With PBEsol, we obtain for ScAlIn2N4 (space group P2/m) (+2% biaxial strain parallel to (001)) a volume of 12 Å³/atom.
With PBE, we obtain for CuInO2 (space group R3m) (uniaxial [11-20] strain of -1.5%) a lattice constant a of 3.498 Å, a lattice constant c of 16.36 Å, a density of 6.131 g/cm³, a mean distance to the nearest neighbour of 2.058 Å, a shortest distance from In to its first shell of neighbours of 2.119 Å and a longest distance from In to its first shell of neighbours of 2.142 Å.
Calculations on C40 MoSi2 with PBEsol yield an elastic constant C44 of 147.9 GPa, a Poisson's ratio (Hill average) of 0.211, a longitudinal speed of sound in a polycrystal of 8.254 km/s, a transverse speed of sound in a polycrystal of 4.997 km/s and an elastic Debye temperature of 695.1 K. Experimentally, MoSi2 (I4/mmm) has a Poisson's ratio of 0.15 (single crystal, ultrasonic pulse echo at room temperature) and a Debye temperature of 759 K (single crystal, from elastic constants, from pulse-echo elastic constants at room temperature).
Calculations on NbW2Mo2 (space group Fmmm) (uniaxial [100] strain of +2%) with PBE yield a volume of 16 Å³/atom.
With PBEsol, we obtain for PdPtGe (space group Amm2) (+5.4% [010]/[001] shear strain) a mean distance to the nearest neighbour of 2.493 Å, a shortest distance from Pd to its first shell of neighbours of 2.417 Å and a longest distance from Pd to its first shell of neighbours of 2.932 Å.
Calculations on LuInO2Se (space group P2/m) (at 10 GPa) with PBEsol yield a lattice constant a of 4.220 Å, a lattice constant b of 3.344 Å, a lattice constant c of 5.982 Å, a density of 8.276 g/cm³ and a mean distance to the nearest neighbour of 2.199 Å.
With PBE0, we obtain for TaNbO5 (space group Pm) a theoretical smallest direct gap of 4.361 eV.
With HSE06@PBE, we obtain for W2S3Se (space group Cm) (-0.5% uniaxial strain along [010]) a theoretical smallest direct gap of 2.003 eV.
Calculations on rock-salt ZnTe (space group Fm-3m) with LDA yield a density of states within about 0.2 eV of the Fermi level of 0.491 states/eV per atom, a mean Fermi velocity of 6.853 10⁵ m/s, a shear modulus (Hill average) of 27.64 GPa, a Young's modulus (Hill average) of 73.22 GPa, an elastic constant C11 of 122.6 GPa and an elastic constant C12 of 42.94 GPa. Measurements on ZnTe (F-43m) find a shear modulus of 23.5 GPa and a Young's modulus of 61 GPa (literature aggregate value).
Calculations on a freestanding sheet of HfZrS4 with HSE06@PBE yield an electron affinity of 4.8 eV.
Calculations on WO3 (space group Pm-3m) (uniaxial [001] strain of -3%) with SevenNet-l3i5 (machine-learned potential) yield a volume of 14 Å³/atom. When unstrained WO3 (P21/c) is measured, the volume is 13.22 Å³/atom (diffraction).
Calculations on PbSnSeTe (space group R3m) with PBEsol yield a density of 7.439 g/cm³, a mean distance to the nearest neighbour of 3.047 Å, a lattice constant a of 4.382 Å, a lattice constant c of 21.45 Å and a mean distance from the Sn site to its 6 nearest neighbours of 3.064 Å.